PET-OMAD-S (machine-learned potential) run on Pt₃In₂ (space group P6₃/mmc, hexagonal) finished: volume = 18.5 Å³/atom
GGA-PBEsol run on C15 ZrV₂, (001) biaxial strain, ε = -1.2% finished: volume = 15.9 Å³/atom; vs expt.: unstrained ZrV2 (Fd-3m): volume = 17.23 Å³/atom (diffraction)
GGA-PBEsol run on SrLaScO₄ (space group I4mm, tetragonal) finished: volume = 14.4 Å³/atom
PET-OMat-S (machine-learned potential) run on Cd₃SSeTe (space group P3m1, trigonal), (0001) biaxial strain, ε = +3% finished: volume = 31.8 Å³/atom
PBE+D3 run on SnTe2 (space group I-42d) finished: volume = 37.9 Å³/atom
PW91 run on normal spinel MgAl₂O₄ finished: volume = 9.7 Å³/atom; vs expt.: volume = 9.42 Å³/atom (diffraction)
GGA-PBE run on Sc₂Mn₁₂GaGe₁₁ (space group P6̄m2, hexagonal) finished: volume = 14.2 Å³/atom
GGA-PBEsol run on Si2CGe (space group P3m1) finished: volume = 15.1 Å³/atom
LDA run on GaAs finished: volume = 22.2 Å³/atom; vs expt.: volume = 22.59 Å³/atom (diffraction)
GGA-PBE run on delta-WN (space group P6̄m2, hexagonal) finished: volume = 10.3 Å³/atom; vs expt.: volume = 10.23 Å³/atom (diffraction)
GGA-PBE run on ZrSiC₂ (space group R3m, rhombohedral) finished: volume = 13.4 Å³/atom
PET-MAD-S 1.6 (machine-learned potential) run on Pb₂NbTiO₆ (space group Pmm2, orthorhombic) finished: volume = 12.8 Å³/atom
PET-OMAD-S (machine-learned potential) run on Au, under 16 GPa finished: volume = 15.6 Å³/atom; vs expt.: Au (Fm-3m) at ambient pressure: volume = 16.96 Å³/atom (diffraction)
MACE-MPA-0 (machine-learned potential) run on KScNb₂O₆ (space group P4/mmm, tetragonal) finished: volume = 13.0 Å³/atom
GGA-PBEsol run on MgHfY₂ (space group Pmm2, orthorhombic), under 8 GPa finished: volume = 22.9 Å³/atom
GGA-PBE run on ScBO3 (space group Pmmn) finished: volume = 10.8 Å³/atom; vs expt.: ScBO3 (R-3c): volume = 9.93 Å³/atom (diffraction)